Simulation summary

Task: estimate the PBEsol result for the Hg_{Ga} defect in Ba2RuIrGa6 in #225 (1 in every 24 substituted).
Answer: substitutional energy 0.5 eV

Q: What does PET-MAD-S 1.6 (machine-learned potential) give for the (110) face of MgScRhPt in #216 (t_film = 8.9 Å)?
A: The surface energy is 1.6 J m⁻².

Task: estimate the r2SCAN result for In8As2PSb5 in #8.
Answer: average distance d_avg from P to the 4 nearest atoms 2.627 Å and average distance d_avg from As to the 4 nearest atoms 2.692 Å

Q: What does rVV10 give for the Hf_{Ta} defect in 2H-TaS2 in #194 (dopant: Hf, 7.14%)?
A: The DOS near E_F (about ±0.4 eV) is 0.625 states/eV per atom.

Q: What does r2SCAN give for the Pt_{Cu} defect in TiNiCuZn in #216 (1 in every 8 substituted)?
A: The lattice parameter a is 5.895 Å, the avg. dopant–NN distance (8 neighbors) is 2.603 Å and the atomic volume change ΔΩ/Ω_0 is 0.983 %.

Q: What does HSE06 give for the (110) face of Ti2CrCo in #123 (t_film = 4.2 Å)?
A: The work function φ is 4.0 eV.

Q: What does mBEEF give for the (100) surface of Hg2ZnSTe2 in I-4m2 (4.3 Å film)?
A: The E_vac − E_CBM is 4.3 eV.

Task: estimate the PET-MAD-S 1.6 (machine-learned potential) result for the In_{Si} defect in ZrPtSi in #62 (1 in every 8 substituted).
Answer: substitutional energy 1.8 eV

Task: estimate the LDA result for RuNi2Al3 in #123 (remark: doubtful: it includes the strain energy of another functional's geometry).
Answer: E_f -0.7 eV atom⁻¹

Q: What does r2SCAN+D3(BJ)-ATM give for the (100) face of Ca2MgSe3 in #71 (t_film = 8.1 Å)?
A: The E_vac − E_CBM is 2.9 eV.

Task: estimate the PBEsol result for a (10-11)-oriented slab of V7Co6 (~8 Å thick) (remark: doubtful: the cells may be in different spin or electronic states, so their differences needn't come from the stated change).
Answer: DOS near E_F (about ±0.2 eV) 1.509 states/eV per atom

Q: What does r2SCAN give for ZrTi2Ni9 in R-3m?
A: The DOS near E_F (about ±0.4 eV) is 0.308 states/eV per atom.

Task: estimate the PBEsol+DMFT result for Y3MnAl3Ge2 in #189 (remark: not the ground state).
Answer: long-time d-shell moment in the paramagnet (maximum over sites) 2.329 Bohr magnetons and maximum short-time (τ = 0) d-shell moment 2.813 Bohr magnetons

Task: estimate the r2SCAN+D3(BJ) result for the V_{Ti} (q = 0) defect (next to 4 Cu and 4 Ru) in Ti3RuCu2 in #123 (supercell size: 24 atoms) (remark: doubtful).
Answer: total spin moment per cell 5.745 Bohr magnetons

Task: estimate the r2SCAN result for the V_{B} (q = 0) defect in Ti3Co5B2 in #127 (supercell size: 40 atoms).
Answer: average outward movement of the atoms coordinating the defect site 0.032 Å and maximum change in position of a host atom 0.117 Å

Task: estimate the PBEsol result for V3Cr2Al2 in R-3m.
Answer: DOS near E_F (about ±0.2 eV) 0.939 states/eV per atom, electron spin polarization in an energy window around E_F 21.07 %, polycrystalline shear modulus in the Voigt-Reuss-Hill approximation 77.37 GPa, Hill-averaged Young's modulus 200.7 GPa, single-crystal elastic constant C11 289.5 GPa and single-crystal elastic constant C12 118.5 GPa

Task: estimate the r2SCAN+SOC result for Ba2AgSi in R3m (remark: doubtful: it includes the strain energy of another functional's geometry).
Answer: E_f -0.4 eV atom⁻¹

Task: estimate the HSE06 result for the (110) face of Ir2ZnAl in #225 (t_film = 6.3 Å) (remark: doubtful: it includes the strain energy of another functional's geometry).
Answer: surface energy 2.4 J m⁻²

Task: estimate the r2SCAN result for a neutral I vacancy (next to 6 Sr) in SrCaNI in P-6m2 (32-atom cell, from the pure elements).
Answer: E_form 3.6 eV

Task: estimate the r2SCAN+D3(BJ)+SOC result for the (0001) surface of Fr3As in P63/mmc (17.0 Å film).
Answer: DOS near E_F (about ±0.2 eV) 0.668 states/eV per atom

Task: estimate the PET-OMat-S (machine-learned potential) result for a neutral Pt vacancy (14-fold site) in Ti5Pt3 in P-4m2 (32-atom cell, Pt-rich).
Answer: E_form 3.4 eV

Task: estimate the LDA result for a neutral Cu interstitial in Ge5Si2C in Cmm2 (32-atom cell, from the pure elements) (remark: doubtful: it includes the strain energy of another functional's geometry).
Answer: E_form 0.9 eV

Q: What does AM05 give for the v_{W} (q = 0) defect (site 2 of 3) in VW3N4 in #25 (supercell size: 32 atoms)?
A: The DOS near E_F (about ±0.4 eV) is 0.406 states/eV per atom.

Q: What does r2SCAN give for the Ge_{Ga} defect in MgGa2SiN4 in #121 (1 in every 10 substituted)?
A: The substitutional energy is 3.0 eV.

Task: estimate the B1WC result for P substituting for O (site 3 of 4) in Ba2WO5 in Pnma (1 in 20) (remark: doubtful: a missing or small moment may come from starting with too little spin, or none).
Answer: calculated largest energy gap near the Fermi level 1.286 eV, total spin moment per cell 0.000 Bohr magnetons and largest local magnetic moment (spin contribution) 0.000 Bohr magnetons
In the lab, undoped Ba2WO5 (Pnma) shows a band gap of 3.9 eV (powder, UV-vis diffuse reflectance).

Q: What does HSE06 give for Ca2Pt3Cu in R-3m?
A: The K_0 is 120 GPa.

Q: What does HSE06 give for the (0001) face of Pt3Pd in #194 (t_film = 4.6 Å)?
A: The work function φ is 5.5 eV.

Q: What does r2SCAN give for Sc2Pd3Al in P-3m1?
A: The E_f is -1.0 eV atom⁻¹.

Task: estimate the PBEsol result for the O_{N} defect (site 6 of 7) in HfZr5TiN7 in #8 (1 in every 21 substituted).
Answer: DOS near E_F (about ±0.4 eV) 0.343 states/eV per atom

Task: estimate the r2SCAN result for a (110)-oriented slab of Ti2TaMo3 (~9 Å thick).
Answer: work function φ 4.6 eV

Q: What does SevenNet-l3i5 (machine-learned potential) give for the Rh_{Sn} (q = 0) defect (7-fold site) in Rh3Sn7 in #229 (supercell size: 40 atoms, chemical potential limit: Rh-rich)?
A: The E_form is -0.4 eV.

Task: estimate the BEEF-vdW result for the (11-20) face of NaCuBrI in #156 (t_film = 8.7 Å).
Answer: calculated direct gap E_g,dir 1.915 eV